First-principles data

formula  symmetry  case  theory  remark  result  lab value
Co3PdSi4  R3  -  HSEsol  -  calculated E_gap 0.00 eV  -
pyrochlore Lu2Ti2O7  Fd-3m  at 4.5 GPa  r²SCAN  -  a-axis lattice constant 9.931 Å; crystal density 7.563 g/cm³; average distance from each atom to its closest neighbor 1.996 Å; shortest O–X distance (X in the first shell) 1.938 Å; distance from O to its farthest first-shell neighbor 2.150 Å; relative change in volume ΔV/V_0 -2.026 %  Lu2Ti2O7 (Fd-3m) at ambient pressure: density 7290 kg/m³; Lu2Ti2O7 (cubic pyrochlore, Fd-3m) at ambient pressure: a = 10.024 Å (0 K, powder X-ray diffraction)
Be2CdSSe2  Cmc21  -  PBEsol  -  lowest ω_opt(Γ) (< 0 if imaginary) 60.51 cm⁻¹; mean clamped-ion dielectric constant 6.371; n_avg (long-wavelength limit, mean over directions) 2.524  -
Cs2SnHgCl6  R-3  on the lattice of Cs2SnHgBr6  HSEsol  -  calculated E_g (direct) 2.312 eV  -
Ga3B4P7  I-4m2  -  MACE-MPA-0 (machine-learned potential)  without LO-TO splitting  top zone-centre optical mode 512 cm⁻¹  -
PdInBi  P6_3mc  -  HSE06  -  mean density of states in a window of roughly ±0.2 eV centred on E_F 0.417 states/eV per atom; shear modulus (VRH average) 14.60 GPa; aggregate Young's modulus Y (VRH) 40.83 GPa; elastic modulus C11 88.45 GPa; elastic modulus C12 66.30 GPa; elastic modulus C13 49.69 GPa  -
Y2Ir2Cu  Immm  -4.5% uniaxial strain along [010]  PBEsol  -  mean density of states in a window of roughly ±0.2 eV centred on E_F 0.735 states/eV per atom; strain energy per atom 18.46 meV atom⁻¹; stress along the uniaxial loading direction (positive for tension) -6.829 GPa  -
Si4Ge3Sn  R3m  -  r²SCAN  -  formation energy 0.08 eV/atom  -
Pt3Al  Pm-3m  +1.6% biaxial strain in the (110) plane  HSE06  -  atomic volume 14.9 Å³/atom  -
Sr2CrO2Cl2  I4/mmm  on the lattice of Sr2CoO2Cl2  r²SCAN  -  lowest ω_opt(Γ) (< 0 if imaginary) 96.97 cm⁻¹  -
YNbS4  I4_1/a  -  AM05  doubtful: it includes the strain energy of another functional's geometry  formation energy -1.16 eV/atom  -
BaCaP2As2  P-1  -  rev-vdW-DF2  doubtful: it includes the strain energy of another functional's geometry  formation energy referenced to the P21/m phases of BaPAs and CaPAs 46.60 meV atom⁻¹  -
CsH2N  P1  -  DD-RSH-CAM  -  calculated E_g (direct) 5.121 eV  -
ZnAlPS  R3m  -  PET-MAD-S 1.6 (machine-learned potential)  -  lowest ω_opt(Γ) (< 0 if imaginary) 88.92 cm⁻¹  -
Ba4SiGeTe8  Pm  -  HSE06  -  formation energy referenced to the P21/m phases of Ba2SiTe4 and Ba2GeTe4 0.478 meV atom⁻¹  -
BeCN2  I-4m2  +4.5% biaxial strain in the (001) plane  PBEsol  -  atomic volume 10.1 Å³/atom  -
SrTiPt  P4/nmm  on the lattice of SrHfPt  WC  -  mean density of states in a window of roughly ±0.2 eV centred on E_F 1.074 states/eV per atom  -
NaCuAl2Se4  I-4  -  PBEsol  -  lowest ω_opt(Γ) (< 0 if imaginary) 48.54 cm⁻¹; mean clamped-ion dielectric constant 6.488; n_avg (long-wavelength limit, mean over directions) 2.547  -
SnSiGe2  P3m1  -  LDA  -  mean density of states in a window of roughly ±0.2 eV centred on E_F 0.100 states/eV per atom  -
Ti2SnO6  P-31m  -  PBEsol  -  calculated E_g (direct) 2.362 eV  -
TaTi3  I4/mmm  -  PBEsol  doubtful  basal-plane resistivity due to electron-phonon scattering at room temperature 76.30 μΩ-cm; e-ph resistivity at room temperature (I ∥ c) 53.77 μΩ-cm; EPC constant λ 1.784; conduction-electron mean free path at room temperature 1.051 nm  -
BaPdH6  R-3m  -  r²SCAN  -  average electron effective mass 0.40 m₀  -
LiScNiSi  F-43m  +2.4% biaxial strain in the (001) plane, other dimensions held  r²SCAN  -  strain energy per atom 12.31 meV atom⁻¹; average in-plane stress (σ_xx + σ_yy)/2 (tensile > 0) 5.922 GPa  -
RbCN  Cc  on the lattice of KCN  PBE0  -  calculated E_gap 7.39 eV  -
La2Y2O4TeSe  Amm2  -  r²SCAN  -  average electron effective mass 5.08 m₀  -
Ga2AlN2P  Cm  -  PET-OMAD-S (machine-learned potential)  -  atomic volume 13.6 Å³/atom  -
CdSnS2  C2/m  +1.2% biaxial strain in the (001) plane  r²SCAN  -  distance from Sn to its farthest first-shell neighbor 2.920 Å; strain perpendicular to the (001) plane -1.115 %  -
Y4Zr  I4/m  -  PBEsol  -  basal-plane resistivity due to electron-phonon scattering at room temperature 52.23 μΩ-cm; e-ph resistivity at room temperature (I ∥ c) 59.08 μΩ-cm; EPC constant λ 0.565; conduction-electron mean free path at room temperature 2.816 nm  -
Mn2CoAl  F-43m  -1.5% biaxial strain in the (110) plane  r²SCAN  doubtful: the run may have ended in a false, metastable or unconverged electronic or spin state  crystal density 6.441 g/cm³; average distance from each atom to its closest neighbor 2.515 Å; shortest Mn–X distance (X in the first shell) 2.511 Å; distance from Mn to its farthest first-shell neighbor 2.570 Å  -
TaGa  Cmmm  -  r2SCAN+rVV10  doubtful  mean density of states in a window of roughly ±0.2 eV centred on E_F 0.346 states/eV per atom  -
CdPb3Sn2S6  Pm  at 6 GPa  SOGGA  without LO-TO splitting  top zone-centre optical mode 267 cm⁻¹  -
MoVTe4  P-6m2  -  HSE06  -  largest local spin magnetic moment μ_spin 1.439 Bohr magnetons  -